Simulation summary

beta-hafnium nitride iodide / optB88-vdW / volume 21.2 Å³ per atom
pyrite-type PdS2 (Pa-3) / DFT-PBEsol (remark: doubtful: the cell is unstable against strain in DFT) / bulk modulus 115 GPa
TaRu2Ag (Fm-3m), at 5 GPa / DFT-PBEsol / lattice constant a 6.186 Å / density 13.78 g/cm³ / mean distance to the nearest neighbour 2.679 Å / shortest distance from Ta to its first shell of neighbours 2.679 Å / longest distance from Ta to its first shell of neighbours 2.679 Å / change in volume -1.918 %
GaAl2B2N5 (R3m), -3.6% uniaxial strain along [0001], other dimensions held / DFT-PBE / mean distance to the nearest neighbour 1.688 Å / shortest distance from B to its first shell of neighbours 1.494 Å / longest distance from B to its first shell of neighbours 1.499 Å
Pt3NiGe2Si2 (Pm), +2.4% [001] uniaxial strain / vdW-DF-cx / density of states within about 0.4 eV of the Fermi level 0.307 states/eV per atom
barium titanate (Amm2), under 4 GPa pressure / PW91 / volume 12.9 Å³ per atom [experiment: BaTiO3 (Amm2) at ambient pressure: volume = 12.87 Å³/atom (diffraction)]
wurtzite beryllium telluride / SevenNet-0 (machine-learned potential) / shear modulus (Hill average) 17.08 GPa / Young's modulus (Hill average) 46.48 GPa / elastic constant C11 78.51 GPa / elastic constant C12 46.83 GPa / elastic constant C13 39.69 GPa / elastic constant C33 91.55 GPa
LaFeTe3 (Pm-3m) / AM05 / density of states within about 0.2 eV of the Fermi level 1.398 states/eV per atom / spin polarisation near the Fermi level -66.24 % / largest spin moment on one atom 2.469 μB
MnFe7 (Cmmm), biaxial ε_∥ = -0.5%, (010) plane / WC / density of states within about 0.2 eV of the Fermi level 0.961 states/eV per atom / spin polarisation near the Fermi level 46.99 % / largest spin moment on one atom 2.193 μB
Bi3SbTe6 (R3m), -1.6% biaxial strain in the (0001) plane / PBE+D3 (remark: doubtful: the gap is so narrow that the bands may be inverted) / hole mass (harmonic mean over directions) 0.070 m_e
ZrGe2O6 (C222) / DFT-r2SCAN / energy of formation -2.30 eV per atom
In6PAs4Sb (R3) / DFT (LDA) (remark: doubtful: it includes the strain energy of another functional's geometry) / energy of formation -0.15 eV per atom
GeSi3C (Cm), +3% biaxial strain in the (001) plane, other dimensions held / DFT-PBEsol (remark: doubtful) / energy relative to the unstrained cell 23.69 meV/atom
SbVS4 (P-6m2), spin-unpolarized / PBE+D3(BJ) / volume 18.9 Å³ per atom
tetrataenite (NiFe) / DFT-PBE / volume 11.3 Å³ per atom [experiment: volume = 11.49 Å³/atom (diffraction)]
Fe2PtMn9 (P4/mmm), +3% uniaxial strain along [100] / DFT (LDA) / volume 10.5 Å³ per atom
HfTi2TaO8 (Pm) / DFT-HSE06 / net moment 0.08 μB per atom
MoNbTi2O8 (C2/m), at 2 GPa / LDA+U / net moment 0.20 μB per atom
In5P2As3 (R3m), -1.5% biaxial strain in the (11-20) plane / DFT-PBEsol / lattice constant a 4.213 Å / lattice constant c 51.21 Å / density 5.377 g/cm³ / mean distance to the nearest neighbour 2.561 Å / shortest distance from P to its first shell of neighbours 2.529 Å / longest distance from P to its first shell of neighbours 2.572 Å
cadmium telluride, biaxial ε_∥ = +1.5%, (001) plane / r²SCAN+D3(BJ) / energy relative to the unstrained cell 1.837 meV/atom / mean in-plane stress, positive in tension 0.571 GPa
GaAl3O6 (R3), +2.25% shear strain between [1-100] and [11-20] / PBE+D3 (remark: doubtful: it includes the strain energy of another functional's geometry) / energy relative to the unstrained cell 1.934 meV/atom
trigonal selenium (P3_221), under 1.5 GPa pressure / PBE+D3(BJ) / density 5.660 g/cm³ / mean distance to the nearest neighbour 2.456 Å / shortest distance from Se to another atom 2.456 Å [experiment: Se (hexagonal (metallic), P3121) at ambient pressure: density = 4.79 g/cm³]
AgCrO2 (C2/m), -2% biaxial strain in the (100) plane / DFT-PBEsol / volume 11.3 Å³ per atom [experiment: unstrained AgCrO2 (R-3m): volume = 11.90 Å³/atom (diffraction)]
ε-iron monosilicide, biaxial ε_∥ = +1%, (111) plane / DFT-PBE / energy relative to the unstrained cell 3.084 meV/atom / mean in-plane stress, positive in tension 4.572 GPa
PtNi3Ge4 (Pm) / DFT-PBE / shortest distance from Pt to its first shell of neighbours 2.457 Å / longest distance from Pt to its first shell of neighbours 2.913 Å
Ti2NbMoSi4 (Pmm2) / DFT-PBE / density of states within about 0.2 eV of the Fermi level 0.508 states/eV per atom
HfTaSSe3 (P3m1), with the lattice vectors of HfVSSe3 / DFT-PBE / calculated band gap 0.00 eV
hexagonal gadolinium oxide, -3% strain along [11-20], no Poisson relaxation / DFT-PBE / net moment 2.80 μB per atom
AuNiSe2 (Amm2) / DFT-PBEsol / longest distance from Se to its first shell of neighbours 2.574 Å
Cd4S2SeTe (R3m) / DFT-PBEsol / energy of formation -0.51 eV per atom
WRh3 (P6_3/mmc) / DFT-PBE / density of states within about 0.2 eV of the Fermi level 0.743 states/eV per atom
PdAl2 (Fm-3m) / DFT-r2SCAN / calculated band gap 0.00 eV